| crystal | symmetry | case | method | result | measured |
|---|---|---|---|---|---|
| YZrO2N | P63cm | - | diffusion Monte Carlo on cohesion (with LDA's fixed nodes) | DMC cohesive energy 7.38 eV per atom | - |
| barium digermanide | No. 5 | - | DFT-r2SCAN | computed lowest direct bandgap 0.39 eV | BaGe2 (orthorhombic, Pnma): band gap 1.0 eV |
| Sn2CsBr5 | No. 140 | - | r2SCAN+rVV10 | rigidity modulus 9 GPa; modulus of elasticity in tension 23 GPa | - |
| Eu2NI | R-3m | - | DFT-r2SCAN | compression modulus 51 GPa | - |
| RbMg2Zn2As3 | R-3m | - | DFT-HSE06 | computed lowest direct bandgap 1.36 eV | - |
| Cs2SnF6 | P-3m1 | - | DFT-PBE | computed Eg 5.4 eV | - |
| Co5Lu | No. 191 | double counting: fixed, kelvin: 600 | PBEsol+DMFT at 600 K with a fixed double counting | proportion of states on the magnetic ions at the poorer edge of the DMFT band gap, defined as 0 if the gap is absent or set by a broad band 0.0 % | - |
| Mn3CoO4 | No. 65 | - | r2SCAN+U | magnetic moment 0.0 Bohr magnetons per atom | - |
| MgLi14O8 | No. 216 | - | DFT-r2SCAN | volumetric mass density 2.09 g/cm3; energy above the convex hull of competing phases 54 meV per atom; E_coh 4.04 eV per atom | - |
| GaLi5Se4 | No. 121 | - | DFT-HSE06 | computed Eg 3.1 eV | GaLi5Se4 (monoclinic Li5GaS4-type, P21/m): band gap 3.2 eV (powder, diffuse reflectance spectroscopy) |
| TiNaCsO3 | No. 63 | - | r2SCAN+rVV10 | rigidity modulus 29 GPa; modulus of elasticity in tension 77 GPa | - |
| LiGeI3 | No. 156 | - | r2SCAN+D4 | volumetric mass density 4.38 g/cm3; energy above the convex hull of competing phases 47 meV per atom | - |
| cubic SrHfO3 | Pm-3m | - | PBE0 | cell volume per atom 14 Å^3/atom | - |
| SnRh4As3 | No. 44 | - | DFT-r2SCAN | cell volume per atom 16 Å^3/atom | - |
| TaSnS2 | No. 194 | - | DFT-r2SCAN | heat of formation -0.9 eV per atom | - |
| SnCuPd | No. 189 | - | DFT-r2SCAN | volumetric mass density 9.42 g/cm3; energy above the convex hull of competing phases 208 meV per atom; E_coh 3.88 eV per atom; density of states at the Fermi energy 0.30 per eV per atom | - |
| AuRbBr3Cl | No. 2 | - | r2SCAN+rVV10 | heat of formation -0.9 eV per atom | - |
| PtHg2F6 | No. 139 | - | DFT-HSE06 | computed Eg 2.8 eV | - |
| Tl3KF6 | No. 148 | - | DFT-HSE06 | cell volume per atom 20 Å^3/atom | - |
| MoNi2O5 | No. 141 | - | r2SCAN+U | largest atomic magnetic moment 1.66 Bohr magnetons; magnetisation μ0M 0.00 T; energy by which FM order is favored over the best competing order -25 meV per magnetic atom | - |
| Co2BaF6 | No. 225 | - | r2SCAN+U | largest atomic magnetic moment 2.62 Bohr magnetons; magnetisation μ0M 0.00 T; energy by which FM order is favored over the best competing order -54 meV per magnetic atom | - |
| V6SeS11 | No. 31 | - | r2SCAN+rVV10 | rigidity modulus 30 GPa; modulus of elasticity in tension 73 GPa | - |
| EuH2P2O5 | No. 38 | - | r2SCAN+U, with Eu²⁺ and U = 5 eV | bottom of the unoccupied 4f states (r2SCAN+U) 13.3 eV; r2SCAN+U energy of the highest occupied 4f state 2.7 eV | - |
| BaAg2CsTe4 | No. 107 | spin-restricted | r2SCAN+rVV10 | compression modulus 33 GPa | - |